ordered PbSe0.75Te0.25 [C2/m, No. 12] by DFT-PBEsol → volume per atom 29.6 Å^3/atom
LaYSeP [R3m] by DFT-PBEsol → volume per atom 24.7 Å^3/atom
TiS2 [I4/m, No. 87] by GFN1-xTB (tight binding) → volume per atom 21.4 Å^3/atom; vs expt.: TiS2 (C2/m): volume 39.12 Å³/atom (diffraction)
Ca8N4Se [F-43m] by r2SCAN+D3(BJ)-ATM → volume per atom 22.7 Å^3/atom
Ti3WIn2 [P4/mmm] by r2SCAN-L → volume per atom 18.1 Å^3/atom
PtAg2F6 [R-3, No. 148] by WC → volume per atom 14.4 Å^3/atom
Ag2TeBr4I2 [I4/m, No. 87] by DFT-PBEsol → volume per atom 33.9 Å^3/atom
HfSi4C5 [Cm, No. 8] by DFT-PBEsol → volume per atom 11.2 Å^3/atom
half-Heusler PtScSb by PET-MAD-S 1.6 (machine-learned potential) → volume per atom 21.4 Å^3/atom
AlIn2Ir3 [P4/mmm, No. 123], (001) biaxial strain, ε = +3.6% by DFT-HSE06 → volume per atom 15.9 Å^3/atom
Ruddlesden-Popper Fe2Sr3O6 by DFT-r2SCAN (remark: not the ground state) → volume per atom 13.8 Å^3/atom
YLiS2 [P3m1, No. 156] by DFT-PBEsol → volume per atom 21.7 Å^3/atom
GeAsSe [Pnna, No. 52] by r2SCAN+D3(BJ) → volume per atom 25.7 Å^3/atom; vs expt.: volume 24.94 Å³/atom (diffraction)
Ni2LiSi [Fm-3m, No. 225] by HSE12s+SOC → volume per atom 10.2 Å^3/atom
ZnHg3MgTe5 [R3m, No. 160] by DFT-r2SCAN → volume per atom 33.8 Å^3/atom
PtPd [Pmmn] by BEEF-vdW → volume per atom 15.8 Å^3/atom